Computed values

As measured, K2CrO4 (Pnma) has a = 5.92 Å (oP28, on the paper's own axes). Calculations on potassium chromate (space group Pnma) with vdW-DF-cx yield an a-axis lattice constant of 7.657 Å, a unit cell dimension b of 5.875 Å and a lattice parameter c of 10.377 Å.
As measured, GeS (Pnma) has a = 10.44, b = 3.65, c = 4.3 Å (diffraction, on the paper's own axes). Calculations on orthorhombic GeS (space group Pnma) with vdW-DF3-opt2 yield an a-axis lattice constant of 10.530 Å, a unit cell dimension b of 3.678 Å and a lattice parameter c of 4.279 Å.
When PbWO4 (I41/a) is measured, a = 5.44, c = 12.01 Å (tetragonal). With RPBE, we obtain for scheelite-type lead tungstate an a-axis lattice constant of 5.610 Å and a lattice parameter c of 12.572 Å.
In experiments on InF3 (R-3c), a = 5.41, c = 14.377 Å (diffraction). Calculations on indium fluoride (space group R-3c) with r²SCAN yield an a-axis lattice constant of 5.294 Å and a lattice parameter c of 14.604 Å.
Measurements on VBO3 (R-3c) find a = 4.573, c = 14.32 Å (diffraction). Calculations on calcite-type VBO3 (space group R-3c) with r²SCAN yield an a-axis lattice constant of 4.626 Å and a lattice parameter c of 14.545 Å.
When LaSi2 (I41/amd) is measured, a = 4.281, c = 13.75 Å (α-ThSi2 type). Calculations on α-ThSi2-type lanthanum disilicide with GGA-PBEsol yield an a-axis lattice constant of 4.264 Å and a lattice parameter c of 13.853 Å.
Measurements on TiAu2 (I4/mmm) find a = 3.419, c = 8.514 Å (C11b). Calculations on TiAu2 (space group I4/mmm) with revPBE yield an a-axis lattice constant of 3.483 Å and a lattice parameter c of 8.670 Å.
As measured, PtSe2 (P-3m1) has a = 3.73, c = 5.07 Å (CdI2 type, X-ray diffraction). Calculations on platinum diselenide (space group P-3m1) with r2SCAN+D3 yield an a-axis lattice constant of 3.729 Å and a lattice parameter c of 5.235 Å.
In the lab, La2Ti2O7 (P21) shows a = 7.809, b = 5.546, c = 13.014 Å (powder diffraction, on the paper's own axes). Calculations on monoclinic lanthanum dititanate with r2SCAN+D4 yield an a-axis lattice constant of 7.772 Å, a unit cell dimension b of 5.548 Å, a lattice parameter c of 13.031 Å and a crystallographic angle β of 98.60 deg.
With optB88-vdW, we obtain for B3Cd4LuO10 (space group Cm) an a-axis lattice constant of 7.966 Å, a unit cell dimension b of 15.824 Å, a lattice parameter c of 3.461 Å and a crystallographic angle β of 99.57 deg.
In the lab, Fe2Nb (P63/mmc) shows a = 4.838, c = 7.885 Å (C14 Laves, powder XRD). With r²SCAN, we obtain for hexagonal Laves phase Fe2Nb an a-axis lattice constant of 4.889 Å and a lattice parameter c of 7.955 Å.
When CuAlSe2 (I-42d) is measured, a = 5.6 Å (chalcopyrite, 300 K). With GGA-PBE, we obtain for chalcopyrite CuAlSe2 (space group I-42d) an a-axis lattice constant of 5.648 Å and a lattice parameter c of 11.153 Å.
When PbPt (P63/mmc) is measured, a = 4.26, c = 5.47 Å (B8_1). Calculations on PbPt (space group P63/mmc) with SCAN yield an a-axis lattice constant of 4.304 Å and a lattice parameter c of 5.455 Å.
When MnF2 (P42/mnm) is measured, a = 4.873, c = 3.31 Å (tetragonal, distorted rutile). Calculations on rutile-type manganese(II) fluoride with HSE yield an a-axis lattice constant of 4.901 Å and a lattice parameter c of 3.310 Å.
Experiment gives BBi3O9Te (P63) a = 8.751, c = 5.898 Å (293 K, diffraction). Calculations on BBi3O9Te (space group P63) with HSEsol yield an a-axis lattice constant of 8.720 Å and a lattice parameter c of 5.826 Å.
As measured, NiY (Pnma) has a = 7.12 Å (single crystal, single-crystal rotation and Weissenberg X-ray photographs, on the paper's own axes). Calculations on FeB-type NiY with revTPSS yield an a-axis lattice constant of 7.114 Å, a unit cell dimension b of 4.053 Å and a lattice parameter c of 5.454 Å.
As measured, Cu3N (Pm-3m) has a = 3.813 Å (anti-ReO3 type). With SCAN, we obtain for anti-ReO3 copper nitride an a-axis lattice constant of 3.774 Å.
Calculations on B3KO9Zn4 (space group P2/c) with revTPSS yield an a-axis lattice constant of 7.005 Å, a unit cell dimension b of 5.029 Å, a lattice parameter c of 12.652 Å and a crystallographic angle β of 93.77 deg.
Experimentally, CuSbS2 (Pnma) has a = 6.016, b = 3.797, c = 14.499 Å (powder XRD, on the paper's own axes). With r2SCAN+D3, we obtain for chalcostibite copper antimony disulfide an a-axis lattice constant of 6.034 Å, a unit cell dimension b of 3.766 Å and a lattice parameter c of 14.373 Å.
In the lab, CaSe (Fm-3m) shows a = 5.91 Å (rocksalt). Calculations on rock-salt calcium selenide (space group Fm-3m) with GGA-PBEsol yield an a-axis lattice constant of 5.866 Å.
As measured, Ag2WO4 (Fd-3m) has a = 9.35 Å (powder). With r2SCAN0, we obtain for gamma-silver tungstate an a-axis lattice constant of 9.342 Å.
Experimentally, Mn15Si26 (I-42d) has a = 5.531, c = 65.311 Å (diffraction). With r2SCAN+D4, we obtain for Mn15Si26 (space group I-42d) an a-axis lattice constant of 5.432 Å and a lattice parameter c of 64.092 Å.
Experiment gives InCl3 (C2/m) a = 6.415, b = 11.09, c = 6.292 Å (229.99 K, X-ray diffraction, on the paper's own axes). Calculations on InCl3 (space group C2/m) with GGA-PBE yield an a-axis lattice constant of 6.586 Å, a unit cell dimension b of 11.403 Å, a lattice parameter c of 7.156 Å and a crystallographic angle β of 106.83 deg.
In the lab, AlO(OH) (Pnma) shows a = 9.425 Å (Pbnm b is Pnma a, on the paper's own axes). With BEEF-vdW, we obtain for alpha-aluminum oxyhydroxide an a-axis lattice constant of 9.548 Å, a unit cell dimension b of 2.880 Å and a lattice parameter c of 4.482 Å.